monoclinic ordered SnS$_{1.5}$Se$_{0.5}$ (space group Pm, No. 6), atomically thin sheet, layer number N = 1 | HSE | calculated energy gap 1.82 eV
orthorhombic LaScAl$_2$O$_6$ (space group Imm2, No. 44), substitutional germanium impurity at the aluminum site (Ge$_\text{Al}$), 1 of 8 replaced | r²SCAN | net spin magnetisation per cell 0.944 Bohr magnetons | largest local spin magnetic moment μ$_{spin}$ 0.215 Bohr magnetons
rhombohedral SnCdSSe (space group R3m, No. 160), atomically thin sheet, 3-layer slab | rVV10 (remark: doubtful) | electron affinity χ 4.51 eV
monoclinic Hf$_4$Zr$_3$IrSi$_8$ (space group Pm, No. 6) | GGA-PBEsol | calculated energy gap 0.00 eV
monoclinic Rh$_3$Te$_4$(001) (space group C2/m, No. 12), 17.8-Å-thick slab | PW91 | DOS within ~0.2 eV of E$_F$ 0.689 states/eV per atom
trigonal WNbS$_3$Te (space group P3m1, No. 156), substitutional tantalum impurity at the niobium site (Ta$_\text{Nb}$), 1 of 4 replaced | DFT-LDA (remark: doubtful) | DOS within ~0.4 eV of E$_F$ 0.474 states/eV per atom
monoclinic ordered Hf$_{0.5}$Zr$_{0.5}$Si(100) (space group P2$_1$/m, No. 11), 10.6-Å-thick slab | r²SCAN | DOS within ~0.2 eV of E$_F$ 0.475 states/eV per atom
rhombohedral Bi$_2$FeRuO$_6$ (space group R3, No. 146) | r²SCAN (remark: doubtful: it includes the strain energy of another functional's geometry) | energy of mixing ΔE$_{mix}$ (reference states: BiRuO$_3$ and BiFeO$_3$, both in space group R3c) -4.332 meV per atom
ordered Mo$_{0.25}$W$_{0.75}$S$_2$, atomically thin sheet | GFN1-xTB (tight binding) (remark: doubtful: the cell and its end members may not have kept one structure) | mixing energy relative to isostructural WS$_2$ and MoS$_2$ sheets -2.482 meV per atom
trigonal ordered Cd$_{0.5}$Zn$_{0.5}$Te (space group P3m1, No. 156), +2% biaxial strain in the (0001) plane | GGA-PBE | calculated largest energy gap near the Fermi level 0.633 eV | calculated highest occupied to lowest unoccupied eigenvalue gap 0.633 eV
Fe3Co (space group Pmma) | DFT-LDA | DOS within ~0.2 eV of E$_F$ 0.691 states/eV per atom | DOS spin polarization near E$_F$ 5.57 % | largest local spin magnetic moment μ$_{spin}$ 2.648 Bohr magnetons
rhombohedral Sb$_2$SeTe$_2$ (space group R3m, No. 160) | PET-OMAD-S+D3(BJ) (machine-learned potential) | mean atomic volume 27.8 Å³/atom [experimental value: Sb2SeTe2 (R-3m): volume 30.32 Å³/atom (302 K, diffraction)]
HfNi3 (space group P63/mmc) | RPBE | DOS within ~0.2 eV of E$_F$ 0.251 states/eV per atom
trigonal CdHgZnTe$_3$(11-20) (space group P3m1, No. 156), 4.5-Å-thick slab | HSEsol | electron affinity χ 3.22 eV
trigonal tellurium | GGA-PBE | mean atomic volume 35.0 Å³/atom [experimental value: volume 33.77 Å³/atom (diffraction)]
α-titanium(11-20), 5.8-Å-thick slab | GGA-PBEsol | work function φ 3.23 eV [experimental value: Ti (P63/mmc): work function 4.2 eV (photoelectric emission)]